Crystal  Space group  Case  Theory  Remark  Result  expt.
orthorhombic PtSn₄  Ccce  -  PBEsol  -  formation energy -0.33 eV per atom  -
rhombohedral ordered Ga₀.₄Al₀.₆Sb  R3m  Sb_Ga (q = 0) (site 1 of 2), cell size N_atoms = 30  PBE+D3(BJ)  doubtful  net spin moment of the cell 0.213 μB; largest spin moment on one atom 0.067 μB  -
monoclinic SnGe₂N₄  P2₁/m  -  SevenNet-l3i5 (machine-learned potential)  -  formation energy 0.05 eV per atom  -
monoclinic TiWAl₆  C2/m  (010) face, t_film = 5.7 Å  MACE-MPA-0 (machine-learned potential)  -  surface energy 1.84 J/m²  -
lithium hydroxide  -  V_H (q = 0) in a sheet, 24-atom supercell, referenced to the pure elements  revPBE  doubtful: it includes the strain energy of another functional's geometry  formation energy 2.87 eV  -
Co3NiB2  Cmmm  -  PBEsol  -  lattice constant a 4.168 Å; lattice constant b 6.965 Å; lattice constant c 6.948 Å  -
monoclinic ordered AlAs₀.₅P₀.₂₅Sb₀.₂₅  Pm  -  B3LYP  doubtful: it includes the strain energy of another functional's geometry  energy of mixing from Al4As3Sb and Al4P3Sb in the Amm2 structure 3.687 meV/atom  -
CoAl  R-3m  (10-10) surface, 6.2 Å film  rev-vdW-DF2  -  work function 4.48 eV  -
As₂Se₂S  -  two-dimensional structure  LDA  doubtful: it includes the strain energy of another functional's geometry  energy of mixing from As2Se3 and As2S3 as such sheets -6.558 meV/atom  -
tetragonal zirconia  -  (100) face, t_film = 5.4 Å  PBEsol  -  ionization potential 4.99 eV  -
orthorhombic tantalum pentoxide  Pmmn  (010) face, t_film = 6.6 Å  SevenNet-0 (machine-learned potential)  -  surface energy 0.61 J/m²  -
monoclinic CoPdSi₂  P2₁  -  PET-OMat-S (machine-learned potential)  -  bulk modulus 182 GPa  -
trigonal CrMoCN  P3m1  -  MACE-MPA-0 (machine-learned potential)  -  shear modulus (Hill average) 146.2 GPa; Young's modulus (Hill average) 384.7 GPa; elastic constant C11 518.6 GPa; elastic constant C12 235.2 GPa; elastic constant C13 258.9 GPa; elastic constant C33 594.4 GPa  -
orthorhombic disilicon carbide  Imm2  V_Si (q = 0) (next to 4 Si), 30-atom supercell, Si-rich conditions  MACE-MPA-0 (machine-learned potential)  -  formation energy 0.81 eV  -
trigonal silver gallium oxide  P3m1  (11-20) face, t_film = 7.8 Å  SevenNet-0 (machine-learned potential)  -  surface energy -0.17 J/m²  -
M-yttrium niobate  -  (110) face, t_film = 9.5 Å  HSE06@PBE  -  calculated smallest direct gap 5.423 eV  YNbO4 (C2/c): optical gap 4.4 eV (at an unstated temperature, from Tauc plots of transmittance, on a single crystal)
trigonal ordered In₀.₅Ga₀.₅Se  P3m1  two-dimensional structure, 3 ML  PBE+D3(BJ)  -  mean distance to the nearest neighbour 2.572 Å; height between the outermost atoms 21.43 Å; mean spacing of the layers 8.152 Å  -
orthorhombic HfWO₅  Pmc2₁  -  PBEsol  -  mean electronic relative permittivity 3.811; long-wavelength refractive index (mean over directions) 1.952  -
monoclinic ZnAl₆SiN₈  Pm  Alᵢ (q = 0), 32-atom supercell, referenced to the pure elements  PET-OMat-S+D3(BJ) (machine-learned potential)  -  formation energy 6.46 eV  -
rhombohedral yttrium orthoaluminate  R-3c  (11-20) face, t_film = 10.5 Å  r²SCAN  -  mean distance to the nearest neighbour 1.932 Å; distance between the film's outermost nuclei 9.781 Å; shortest distance between two atoms 1.810 Å  -
B1 zinc oxide  -  (110) face, t_film = 4.5 Å  PBE  doubtful: it includes the strain energy of another functional's geometry  surface energy 1.48 J/m²  -
tetragonal calcium copper oxychloride  I4/mmm  (100) face, t_film = 3.8 Å  LDA  -  work function 5.66 eV  -
orthorhombic ordered W₀.₅Mo₀.₅Se₂  Pmma  two-dimensional structure, 1 layer thick  PET-MAD-S 1.6+D3(BJ) (machine-learned potential)  -  cleavage energy 0.44 J/m²  -
ScAlN2  P3m1  (11-20) surface, 6.7 Å film  PBE  -  ionization potential 4.20 eV  -
rhombohedral GdInN₂  R-3m  (11-20) face, t_film = 3.5 Å  r²SCAN  -  surface energy 1.48 J/m²  -
monoclinic BiSbAs₂O₈  Pm  -  rVV10  -  lattice constant a 4.823 Å; lattice constant b 7.244 Å; lattice constant c 5.212 Å  -
hexagonal TiReSi  P-62m  (10-10) face, t_film = 13.7 Å  PBEsol  -  mean distance to the nearest neighbour 2.480 Å; distance between the film's outermost nuclei 11.94 Å; shortest distance between two atoms 2.385 Å  -
B31 nickel monosilicide  -  (001) face, t_film = 11.2 Å  PBEsol  -  work function 4.53 eV  NiSi (Pnma): work function 4.82 eV
monoclinic ordered Bi₂S₁.₅Te₁.₅  C2/m  -  PBE+D3(BJ)  -  formation energy -0.33 eV per atom  -
vacancy-ordered double perovskite cesium hexachlorostannate  Fm-3m  (111) face, t_film = 6.0 Å  r²SCAN  -  surface energy 0.09 J/m²  -
macedonite (lead titanate)  -  Pb_Ti (q = 0), 30-atom supercell, referenced to the pure elements  PBEsol  doubtful  formation energy 7.76 eV  -
trigonal ordered AlTe₀.₂₅Se₀.₅S₀.₂₅  P3m1  Br_Se (site 2 of 2), 1-in-8 replacement  PBEsol+D3  doubtful: the moment doesn't fit the electron count, so bands are partly filled on this k-mesh  net spin moment of the cell 0.778 μB; largest spin moment on one atom 0.136 μB  -